Calculated properties

Formula, Space group, Case, Theory, Mean atomic volume [A^3/atom], lab value
4H-ZnS, P63mc, -0.5% uniaxial strain along [0001], PET-MAD-S 1.6+D3(BJ) (machine-learned potential), 19.2, "unstrained ZnS (4-layer polytype, P63mc): volume = 19.81 Å³/atom (diffraction)"
NbTiY2Ge2, P-4m2, -, HSE06, 21.0, -